DFT results

DFT-LDA predicts that GaAlP2 [P-4m2] has an average volume per atom of 19.9 Å3/atom.
DFT (PBE) predicts that TiNiGe [Pnma] (at 9 GPa) has an average volume per atom of 13.4 Å3/atom.
DFT (PBE) gives CoCu$_{5}$Sn$_{6}$ [P$\bar{3}$m1] an average volume per atom of 18.9 Å3/atom.
optB88-vdW predicts that Mn [Im-3m] (remark: not the ground state) has an average volume per atom of 10.8 Å3/atom. In experiments on Mn (I-43m), the volume is 12.20 Å³/atom (diffraction).
PBE+D3 predicts that SnS2 [I-42d] has an average volume per atom of 27.4 Å3/atom.
DFT (PBE) gives PdNiIn$_{3}$ [P3m1] (+1.5% strain applied along the [0001] axis) an average volume per atom of 19.8 Å3/atom.
SevenNet-l3i5+D3(BJ) (machine-learned potential) gives Li$_{8}$ZrO$_{6}$ [R$\bar{3}$] an average volume per atom of 8.8 Å3/atom.
DFT (PBEsol) gives Cr$_{3}$Mn$_{3}$Pt$_{2}$ [P$\bar{6}$m2] an average volume per atom of 11.9 Å3/atom.
DFT (PBEsol) gives In$_{5}$GaPAs$_{5}$ [P3m1] (+1.5% isotropic strain within the (0001) plane) an average volume per atom of 27.4 Å3/atom.
DFT (PBEsol) predicts that InGa$_{2}$P$_{3}$ [R3] (external pressure of 1.5 GPa) has an average volume per atom of 21.7 Å3/atom.
DFT (PBEsol) gives W2MoSi6 [C222] (at 12 GPa) an average volume per atom of 12.7 Å3/atom.
r2SCAN meta-GGA predicts that aurous bromide (AuBr) [Fm$\bar{3}$m] has an average volume per atom of 23.8 Å3/atom. Experimentally, AuBr (I41/amd) has a volume of 27.85 Å³/atom (diffraction).
DFT (PBE) gives TiMn$_{4}$Al$_{8}$ [I4/mmm] an average volume per atom of 14.0 Å3/atom.
MACE-MPA-0 (machine-learned potential) gives Ti$_{3}$Mo [Fm$\bar{3}$m] an average volume per atom of 16.2 Å3/atom.
SevenNet-0 (machine-learned potential) predicts that MnIrCoNi5 [Pmmm] has an average volume per atom of 11.5 Å3/atom.
DFT (PBEsol) predicts that Pt$_{3}$Ge [Fm$\bar{3}$m] (external pressure of 15 GPa) has an average volume per atom of 14.4 Å3/atom.
LAK predicts that Si$_{2}$CGe [P$\bar{4}$m2] has an average volume per atom of 15.5 Å3/atom.
DFT (PBE) gives HfWSi$_{2}$ [P4/mmm] an average volume per atom of 16.0 Å3/atom.
r2SCAN meta-GGA gives TiNbN$_{2}$ [P$\bar{6}$m2] (external pressure of 4 GPa) an average volume per atom of 10.0 Å3/atom.
r2SCAN meta-GGA predicts that wolframite-type MgWO4 [P2/c] (-2% biaxial strain in the (010) plane) has an average volume per atom of 10.7 Å3/atom. Experimentally, unstrained MgWO4 (P2/c) has a volume of 11.00 Å³/atom (diffraction).
SevenNet-0+D3(BJ) (machine-learned potential) predicts that In3TeSeS [#8] (at 3 GPa) has an average volume per atom of 27.8 Å3/atom.
PET-OMat-S (machine-learned potential) predicts that CsNaLi$_{2}$Cl$_{6}$ [P4/mmm] (external pressure of 4.5 GPa) has an average volume per atom of 21.2 Å3/atom.
DFT (PBEsol) gives Cu$_{4}$Ga$_{2}$O$_{7}$ [P6$_{3}$/mmc] an average volume per atom of 10.9 Å3/atom.
PBE+D3(BJ) gives AlB$_{3}$N$_{4}$ [Imm2] (external pressure of 3 GPa) an average volume per atom of 9.5 Å3/atom.